Simulation summary

* monoclinic Sc2InAl3Mg3O12 [Cm]: LAK (remark: doubtful: it includes the strain energy of another functional's geometry) formation energy referenced to the R3m phases of InAlMgO4 and ScAlMgO4 9.000 meV per atom
* tetragonal FeCoNi6 [P4/mmm], V_Ni× center (next to 2 Co, 2 Fe and 8 Ni), 32-atom cell, chemical potentials of the pure elements: DFT-PBEsol formation enthalpy 1.83 eV
* TaVO5 [P21/m], (001) surface, 12.4 Å film: PET-OMAD-S+D3(BJ) (machine-learned potential) γ_surf 0.93 J/m²
* orthorhombic MgZnSnO4 [Imma]: DFT-PBE incompressibility 145 GPa
* rhombohedral BeSnAs2 [R3m]: DFT-PBE enthalpy of formation -0.11 eV per atom
* trigonal ordered In0.5Al0.5Sb [P3m1], P_Sb center (site 3 of 6), on 1 of 18 sublattice sites: DFT-PBEsol (remark: doubtful) substitution energy -0.24 eV
* trigonal NbSiC2 [P3m1]: AM05 DOS within ~0.4 eV of EF 0.420 states/eV per atom
* tetragonal ordered Ba0.5Sr0.5O [P4/mmm], (110) slab, 5.4-Å-thick slab: rigid-ion Morse (force field) γ_surf 0.55 J/m²
* rhombohedral LaYCo2O6 [R32]: DFT (LDA) mass density 7.239 g/cm³, mean distance to the closest neighbouring atom 1.967 angstrom, unit cell dimension a 5.318 angstrom, lattice parameter c 12.41 angstrom, average distance from La to its 9 nearest neighbors 2.518 angstrom, average distance from Y to its 9 nearest neighbors 2.471 angstrom
* trigonal B2NP [P3m1], V_B× center (3-fold site), 36-atom cell, chemical potentials of the pure elements: DFT-r2SCAN (remark: doubtful) formation enthalpy 0.51 eV
* zinc-blende ZnS [F-43m], (110) surface, 11.6 Å film: PET-OMAD-S (machine-learned potential) γ_surf 0.51 J/m²
* w-BN, (11-20) slab, 12.8-Å-thick slab: HSEsol ionisation energy 7.60 eV
* ε-Cu3Sn [Pmmn]: DFT-PBE DOS within ~0.2 eV of EF 0.262 states/eV per atom
* MnCdV2O7 [C2]: DFT-r2SCAN (remark: doubtful) hole conductivity effective mass (directional harmonic mean) 1.923 mₑ
* Al5PSbAs3 [Cm]: PET-OMat-S (machine-learned potential) volume per atom 24.2 Å3/atom
* rhombohedral ordered Ga0.8Al0.2P0.4As0.6 [R3m], (11-20) slab, 7.9-Å-thick slab: DFT-PBEsol mean distance to the closest neighbouring atom 2.377 angstrom, vertical distance between the film's topmost and bottommost nuclei 6.591 angstrom, smallest interatomic separation 2.324 angstrom
* Ti2AlC MAX phase, (10-10) slab, 8.0-Å-thick slab: DFT-PBE theoretical band gap 0.00 eV [expt.: bulk Ti2AlC (MAX phase, P63/mmc): band gap 0 eV (a metal, no gap)]
* Hf3ZrS8 [P-3m1], neutral H interstitial, 36-atom cell: rVV10 (remark: doubtful) total spin moment ms of the cell 0.355 μB, maximum spin magnetic moment on a single atom 0.039 μB
* B1 YBi, (001) slab, 12.7-Å-thick slab: WC (remark: doubtful: it includes the strain energy of another functional's geometry) γ_surf 0.58 J/m²
* monoclinic ordered Zr0.4Ti0.6N [C2/m], V_Zr× center, 30-atom cell, chemical potentials of the pure elements: revTPSS (remark: doubtful: it includes the strain energy of another functional's geometry) formation enthalpy 3.37 eV
* trigonal Ta3Nb2VN6 [P31m]: PET-OMAD-S (machine-learned potential) enthalpy of formation -1.29 eV per atom
* tetragonal VMoO5 [P4/n], atomically thin sheet, layer count 1: rVV10 enthalpy of formation -2.18 eV per atom
* trigonal CdSiMoO6 [P312], Si_i× center, supercell of 27 atoms: DFT-PBE (remark: doubtful: the moment doesn't fit the electron count, so bands are partly filled on this k-mesh) total spin moment ms of the cell 2.194 μB, maximum spin magnetic moment on a single atom 0.620 μB
* hexagonal NiSe: DFT (LDA) enthalpy of formation -0.30 eV per atom [expt.: NiSe (phase not stated): formation enthalpy -14.1 kcal/mol, or -0.306 eV/atom (298 K)]
* Sr2Zr2Ir4Ga [C2/m], Hf substituting for Zr, 16.7% Hf: DFT-PBE unit cell dimension a 10.99 angstrom, b-axis length 4.055 angstrom, lattice parameter c 8.993 angstrom, average of the 5 shortest interatomic distances from the doping site 2.775 angstrom, change in average atomic volume -0.132 %
* rhombohedral IrCo3Si4 [R3], Cu_Ir center, on 1 of 4 sublattice sites: DFT-r2SCAN substitution energy 1.59 eV
* wurtzite InAs, (11-20) slab, 10.7-Å-thick slab: PBEsol+D3(BJ) conduction band minimum below the vacuum level 4.25 eV [expt.: InAs (F-43m): electron affinity 4.9 eV]
* SrCd2Sb2, film with its surfaces parallel to the (11-20) planes, slab thickness of about 9 Å: DFT-PBEsol ionisation energy 3.97 eV
* orthorhombic Ti2HfCN2 [Imm2], Mo_Ti center (site 1 of 2), on 1 of 10 sublattice sites: optB88-vdW DOS within ~0.4 eV of EF 0.339 states/eV per atom
* tetragonal Mn2CdSi [P4/mmm], (110) slab, 7.7-Å-thick slab: DFT (LDA) (remark: doubtful: it includes the strain energy of another functional's geometry) γ_surf 1.73 J/m²
* monoclinic SnSi2N4 [Pm]: DFT-PBEsol εs 11.1
* B2 NiAl, (110) slab, 16.4-Å-thick slab: revPBE γ_surf 1.67 J/m²